DFT results

Formula & Symmetry & Case & Method & Remark & Result & experiment \\
\hline
KLaSn$_2$O$_6$ & P4/mmm, No. 123 & under uniaxial strain of +3% in the [001] direction & SevenNet-l3i5+D3(BJ) (machine-learned potential) & - & volume 13.8 Å³/atom & - \\
Sr$_2$CuO$_2$I$_2$ & I4/mmm, No. 139 & under uniaxial strain of -2.4% in the [110] direction & PBE+D3(BJ) & - & calculated energy gap 0.00 eV & - \\
Th$_2$BiO$_2$I & P4mm, No. 99 & - & r2SCAN & doubtful: it relaxed to a cell whose proportions differ from the given one's by over 8% & bulk modulus B 27 GPa & - \\
3R-CuAlO$_2$ & - & - & PBE & - & static ε$_r$ 9.6 & static permittivity = 5.5 (single crystal, along c, polarized infrared reflectance) \\
NiNbSi$_2$ & Pmmm, No. 47 & - & PBE & - & N(E) within ~0.2 eV of E$_F$ 0.503 states/eV per atom; average electron speed at the Fermi level 4.207 10⁵ m/s & - \\
SnGe & I-4m2, No. 119 & +2.4% biaxial strain parallel to (001), zero out-of-plane strain & r2SCAN & - & N(E) within ~0.2 eV of E$_F$ 0.095 states/eV per atom; strain energy E$_s$ 11.04 meV atom⁻¹; average in-plane stress (tensile positive) 2.583 GPa & - \\
Ge5SiN8 & R-3m & -1.5% biaxial strain in the (0001) plane & PBE & doubtful & strain energy E$_s$ 9.168 meV atom⁻¹ & - \\
LaN$_3$O$_6$ & R3m, No. 160 & biaxially strained by -2.4% in the (0001) plane & PBEsol & doubtful & directionally averaged hole effective mass (harmonic mean) 2.378 mₑ & - \\
HfZrO4 & I41/a & +2% biaxial strain in the (001) plane & TPSS & - & calculated energy gap 4.02 eV & - \\
cubic SrTiO$_3$ & - & external pressure of 5 GPa & r2SCAN & - & volume 11.6 Å³/atom & SrTiO3 (Pm-3m) at ambient pressure: volume = 11.91 Å³/atom (diffraction) \\
NbRe$_3$ & Cmmm, No. 65 & - & PBEsol & - & N(E) within ~0.2 eV of E$_F$ 0.970 states/eV per atom; average electron speed at the Fermi level 5.282 10⁵ m/s & - \\
rutile MgF$_2$ & - & under uniaxial strain of +0.8% in the [110] direction & HSE06 & - & calculated direct band gap 9.124 eV & unstrained MgF2 (P42/mnm): optical gap = 11.8 eV (single crystal, approximate one-photon absorption edge) \\
ZrNb4C2N3 & R3m & +1.6% biaxial strain in the (0001) plane, other dimensions held & PBEsol & - & N(E) within ~0.2 eV of E$_F$ 0.418 states/eV per atom; strain energy E$_s$ 11.41 meV atom⁻¹; average in-plane stress (tensile positive) 10.25 GPa & - \\
InBi & P4/nmm & -1.2% uniaxial strain along [001] & PBE & - & unit cell dimension a 4.978 angstrom; unit-cell edge length c 5.026 angstrom; calculated density 8.634 g/cc; average nearest-neighbor distance 3.161 angstrom; shortest Bi–X distance (X in the first shell) 3.161 angstrom; longest Bi–X distance (X = first-shell neighbor) 3.161 angstrom & unstrained InBi (P4/nmm): a = 5.005, c = 4.771 Å (diffraction) \\
HgZnSTe & P-4m2 & - & MACE-MPA-0 (machine-learned potential) & - & bulk modulus B 44 GPa & - \\
Sn$_2$GeSeTe$_2$ & P3m1, No. 156 & - & PBEsol & - & unit cell dimension a 4.269 angstrom; unit-cell edge length c 10.58 angstrom; calculated density 6.410 g/cc; average nearest-neighbor distance 2.941 angstrom & - \\